compound; symmetry; theory; average volume per atom [Å³ per atom]; lab value
CsH2PO4; P21/m; GGA-PBE; 15; volume = 14.67 Å³/atom (diffraction)
cementite (Fe3C); Pnma; PBE+D3; 9; volume = 9.68 Å³/atom (160 K, diffraction)
Pt2Tm; Fd-3m; r2SCAN+rVV10; 18; volume = 17.97 Å³/atom (diffraction)
zabuyelite (Li2CO3); C2/c; PET-OMATPES (a learned potential that was trained on r2SCAN), at its own relaxed structure and not DFT's; 10; volume = 9.73 Å³/atom (diffraction)
V5Ge3; I4/mcm; optB88-vdW; 14; V5Ge3 (P63/mcm): volume = 14.23 Å³/atom (diffraction)
Ni2LuB2C; I4/mmm; vdW-DF3-opt2; 10; -
bixbyite In2O3; -; r²SCAN; 13; volume = 12.94 Å³/atom (diffraction)
delafossite AlCuO2; R-3m; PBE+D3; 10; volume = 10.04 Å³/atom (diffraction)